Zr<sub>2</sub>TaNb<sub>2</sub>N<sub>5</sub> [Imm2], uniaxial [100] strain of +2% / r2SCAN / D(E) averaged from about 0.2 eV below to about 0.2 eV above E<sub>F</sub>: 0.370 states/eV per atom / σ<sub>uniaxial</sub> (tensile > 0): 6.094 GPa
B1 calcium selenide, uniaxial [110] strain of -0.75% / PBE / hole effective mass (harmonic mean over directions): 0.405 m0 / strain energy per atom: 0.403 meV/atom / σ<sub>uniaxial</sub> (tensile > 0): -0.560 GPa
iron(II) sulfide [P4/nmm], (001)-plane biaxial strain: +1.6% / PBE+D3(BJ) / lowest ω<sub>opt</sub>(Γ) (< 0 if imaginary): 248.4 cm⁻¹
PrHg2 [P6/mmm] / PBE (remark: not the ground state) / lowest ω<sub>opt</sub>(Γ) (< 0 if imaginary): 41.87 cm⁻¹
alpha-dicobalt silicide / SevenNet-l3i5 (machine-learned potential) / cell volume per atom: 10.7 A^3/atom; vs measured: volume = 10.89 Å³/atom (diffraction)
magnesium titanate [P4mm] / PBE+D3(BJ) / lattice constant a: 3.698 Å / c: 4.560 Å / theoretical density: 3.200 g/cm³ / ⟨d<sub>NN</sub>⟩: 1.879 Å; vs measured: MgTiO3 (geikielite, ilmenite type, R-3): density = 3.896 g/cm³ (299 K, X-ray diffraction)
Sr2ZrNbO6 [I4/m] / LDA / D(E) averaged from about 0.2 eV below to about 0.2 eV above E<sub>F</sub>: 0.222 states/eV per atom
Mn<sub>2</sub>STe [P3m1] / PBE (remark: not the ground state) / cell volume per atom: 26.8 A^3/atom
Mg<sub>6</sub>ZnS<sub>7</sub> [R-3m] / PBEsol+D3(BJ) / average electron effective mass: 0.40 m0
nickel, (001)-plane biaxial strain: +0.75% / r2SCAN / D(E) averaged from about 0.2 eV below to about 0.2 eV above E<sub>F</sub>: 1.328 states/eV per atom / ⟨v<sub>F</sub>⟩: 3.320 10⁵ m/s / spin polarization around the Fermi energy: -78.00 % / maximum local spin moment: 0.742 μ_B; vs measured: unstrained Ni (Fm-3m): ordered moment = 0.62 μB (for Ni, neutron scattering)
MgGa2S2Se2 [C2] / CHGNet 0.3.0 (machine-learned potential) / cell volume per atom: 24.7 A^3/atom
YLu<sub>3</sub>Fe<sub>4</sub>O<sub>12</sub> [Pm] / PBE+U / total magnetic moment per atom: 0.00 μB/atom
Al2YLuO6 [P4/mmm, no. 123] / PBEsol / elastic tensor component C<sub>13</sub>: 120.9 GPa / elastic tensor component C<sub>33</sub>: 414.3 GPa / elastic tensor component C<sub>44</sub>: 149.3 GPa
gallium [Cmce] / LAK / D(E) averaged from about 0.2 eV below to about 0.2 eV above E<sub>F</sub>: 0.182 states/eV per atom / ⟨v<sub>F</sub>⟩: 8.420 10⁵ m/s
cubic potassium bismuthide / HSE06+D3(BJ) / theoretical minimum direct energy gap: 0.682 eV
HfZr2SiO8 [P2/m], on the lattice of HfZr2TiO8 / RPBE / theoretical minimum direct energy gap: 1.764 eV
Sc<sub>2</sub>CaHfO<sub>6</sub> [R-3], P = 3 GPa / optB86b-vdW / theoretical band gap E<sub>g</sub>: 4.44 eV
corundum-type gallium oxide / HSE06@PBE / theoretical minimum direct energy gap: 4.663 eV; vs measured: smallest direct gap = 5.32 eV (corundum)
Ni<sub>2</sub>CuSn [Fm-3m], uniaxial [111] strain of -1.2% / PBE / D(E) averaged from about 0.2 eV below to about 0.2 eV above E<sub>F</sub>: 0.559 states/eV per atom / ⟨v<sub>F</sub>⟩: 6.071 10⁵ m/s / strain energy per atom: 1.414 meV/atom / σ<sub>uniaxial</sub> (tensile > 0): -2.823 GPa
NaCl-type neodymium monoxide / PET-OMat-S (machine-learned potential) (remark: without LO-TO splitting) / ω<sub>max</sub>(Γ): 349 cm⁻¹
BaCaTi2O6 [Imm2], +1% biaxial strain in the (001) plane / rigid-ion Morse (force field) (remark: doubtful) / strain energy per atom: 2.624 meV/atom / ⟨σ<sub>∥</sub>⟩ (tension positive): 3.406 GPa
α-sodium disulfide, P = 0.5 GPa / PET-OMAD-S (machine-learned potential) / cell volume per atom: 21.8 A^3/atom; vs measured: NaS (R-3m) at ambient pressure: volume = 26.23 Å³/atom (diffraction)
Hf2Zr2S7Se [Cm] / PBE0 / theoretical band gap E<sub>g</sub>: 1.90 eV
Re<sub>3</sub>Mn<sub>3</sub>Pt<sub>2</sub> [Amm2] / PET-OMat-S (machine-learned potential) / bulk elastic modulus: 277 GPa
YSc<sub>2</sub>AlN<sub>4</sub> [Pmm2] / MACE-MPA-0 (machine-learned potential) / cell volume per atom: 11.8 A^3/atom
Cd<sub>4</sub>SnS<sub>3</sub>Te<sub>2</sub> [I4mm], P = 1.5 GPa / r2SCAN / D(E) averaged from about 0.2 eV below to about 0.2 eV above E<sub>F</sub>: 0.142 states/eV per atom
FeCoNi2 [Pmm2], -1.2% biaxial strain in the (100) plane / PBEsol / D(E) averaged from about 0.4 eV below to about 0.4 eV above E<sub>F</sub>: 0.840 states/eV per atom / spin polarization around the Fermi energy: -46.17 % / maximum local spin moment: 2.728 μ_B / strain energy per atom: 2.837 meV/atom / ⟨σ<sub>∥</sub>⟩ (tension positive): -3.538 GPa
KAg<sub>2</sub>AuO<sub>2</sub> [Imm2] / MACE-MPA-0 (machine-learned potential) (remark: doubtful: it relaxed to a cell whose proportions differ from the given one's by over 8%; without LO-TO splitting) / ω<sub>max</sub>(Γ): 540 cm⁻¹
Hf2ZrTi2O10 [R3m] / r2SCAN / hole effective mass (harmonic mean over directions): 0.719 m0
iron telluride [Cmme], (001)-plane biaxial strain: +1.2% / rev-vdW-DF2 / distance from tellurium to the furthest atom in its first coordination sphere: 2.535 Å / out-of-plane strain normal to (001): -0.887 %
Nb<sub>3</sub>W<sub>2</sub>Mo<sub>2</sub> [Fmm2], (001)-plane biaxial strain: +1.5% / LDA / D(E) averaged from about 0.2 eV below to about 0.2 eV above E<sub>F</sub>: 0.663 states/eV per atom
SbZn<sub>3</sub> [Pm-3m] / r2SCAN+rVV10 / cell volume per atom: 18.0 A^3/atom